r2SCAN gives Cu3GeO4 in I-42m, no. 121 a density of states within about 0.2 eV of the Fermi energy of 0.575 states/eV per atom, a spin polarization P close to the Fermi level of -96.27 % and a largest local magnetic moment (spin contribution) of 0.329 μ_B. r2SCAN predicts that NbNi3 in Pmmn, no. 59 has a density of states within about 0.2 eV of the Fermi energy of 0.622 states/eV per atom, an arithmetic mean of the Voigt and Reuss shear moduli of 84.52 GPa, an E_Hill of 226.0 GPa, a Poisson's ratio (Voigt–Reuss–Hill average) of 0.337, a longitudinal acoustic velocity (polycrystalline average) of 6.085 km/s and a polycrystalline transverse sound velocity of 3.019 km/s. Experiment gives N2 (Pa-3) an optical gap of 8.5 eV (film, 6 K, VUV absorption). RS-DDH predicts that N (elemental nitrogen) in R-3c, no. 167 (remark: doubtful: the pseudopotential, basis or grid may have caused an error) has a calculated band gap of 13.9 eV. rVV10 predicts that C18H10Cl2 in P-1, no. 2 (pressurized to 4 GPa) (remark: doubtful: two programs disagree under rVV10) has an orientationally averaged effective hole mass (harmonic average) of 1.932 m₀. rev-vdW-DF2 predicts that H2HgF4 in C2/m, no. 12 has an average volume per atom of 12 Å^3/atom. PBEsol predicts that CsVSb in P4/nmm, no. 129 has an average volume per atom of 36 Å^3/atom. HSE06 predicts that W2O5 in C2/c (-3% biaxial strain in the (001) plane) (remark: doubtful) has a calculated band gap of 0.4 eV. PBEsol gives Pd3Bi in I4/mmm, no. 139 a density of states within about 0.2 eV of the Fermi energy of 0.416 states/eV per atom, an average band velocity magnitude at E_F of 5.386 10⁵ m/s, an arithmetic mean of the Voigt and Reuss shear moduli of 31.69 GPa, an E_Hill of 88.88 GPa, a C11 of 175.8 GPa and a C12 of 140.0 GPa. r2SCAN predicts that Sc5Ni in C2/m, no. 12 (pressurized to 2 GPa) has a longest Sc–X distance (X = first-shell neighbor) of 3.777 Å and a volumetric strain of -3.029 %. PBEsol gives Ti3Pd5 in P4/mmm, no. 123 (pressurized to 20 GPa) a density of states within about 0.2 eV of the Fermi energy of 0.619 states/eV per atom. LDA predicts that Au2CuSn4 in C2/m, no. 12 (pressurized to 1 GPa) has a density of states within about 0.2 eV of the Fermi energy of 0.322 states/eV per atom. r2SCAN predicts that Hf3Ni4Ge4 in Immm has an a-axis length of 3.881 Å, a b of 6.463 Å, a lattice parameter c of 12.83 Å, a crystal density of 10.95 g cm⁻³ and a ⟨d_NN⟩ of 2.478 Å. r²SCAN+D3(BJ)-ATM gives C6H2Br2N2O in P2_12_12_1, no. 19 (pressurized to 4 GPa) an orientationally averaged effective hole mass (harmonic average) of 5.141 m₀. r²SCAN+D3(BJ) gives GaAl2P3 in Cc, no. 9 an average volume per atom of 20 Å^3/atom. SOGGA11 gives CrCo in Pnma, no. 62 an average volume per atom of 11 Å^3/atom. r²SCAN+D3(BJ) gives AgC2N3 in Cmcm (remark: doubtful) a lattice parameter c of 16.06 Å.